Calculated properties

[MACE-MPA-0 (machine-learned potential)] Ti4RuAu (P4/mmm): lowest Γ-point phonon frequency excluding acoustic modes (imaginary reported as negative) = 76.12 cm^-1
[WC] Cs2CrClBr5 (I4mm), NM calculation (remark: doubtful: it includes the strain energy of another functional's geometry): total energy with respect to the ferromagnetically initialized calculation = 898.7 meV per Cr atom
[HSE06+D3(BJ)] HgBrI (Cmc21), at 4 GPa: computed Eg (direct) = 2.007 eV [measured: HgBrI (alloy, Cmc21) at ambient pressure: band gap 2.7 eV (approximate absorption edge from UV-vis diffuse reflectance)]
[r2SCAN] Co4Al3Si (P4/mmm), under 10 GPa pressure: magnetization M = 0.2 μB/atom
[PBEsol+SOC] IrNi3 (C2/m): magnetization M = 0.4 μB/atom
[GW (G₀W₀@r2SCAN)] AuCuBi2O2S2 (P-4m2): threshold energy for strong absorption (10 per micrometer) = 1.808 eV, reflectance at 589 nm = 35.10 %, refractive index at 589 nm = 3.739, extinction coefficient k at 589 nm = 0.767, refractive index at 193 nm = 2.279, extinction coefficient k at 193 nm = 2.123
[HSE06] ordered Ba0.5Sr0.5Te (P4/mmm): mean atomic volume = 41 A^3/atom
[HSE06] BeHgGe2P4 (C2): computed energy gap = 1.6 eV
[rev-vdW-DF2] GeSiC (P-3m1), -2.4% isotropic strain within the (0001) plane: computed energy gap = 0.0 eV
[r2SCAN] Sn7SSe4Te2 (R-3m): mean atomic volume = 28 A^3/atom
[HSE06] Ba2SnGeO6 (P4/mmm): computed Eg (direct) = 2.177 eV
[r2SCAN] V2GaC (P63/mmc), +1.2% biaxial strain in the (10-10) plane: lattice constant c = 12.94 Å, mass density = 6.361 g/cc, mean nearest-neighbor separation = 2.184 Å, shortest V–neighbor distance in the first coordination shell = 2.007 Å, maximum distance from V to its first-shell neighbors = 2.022 Å, ε⊥ (normal to the (10-10) plane) = -0.669 % [measured: unstrained V2GaC (MAX phase, P63/mmc): a = 2.93, c = 12.84 Å; unstrained V2GaC (P63/mmc): density 6.39 g/cm³ (theoretical density from lattice parameters)]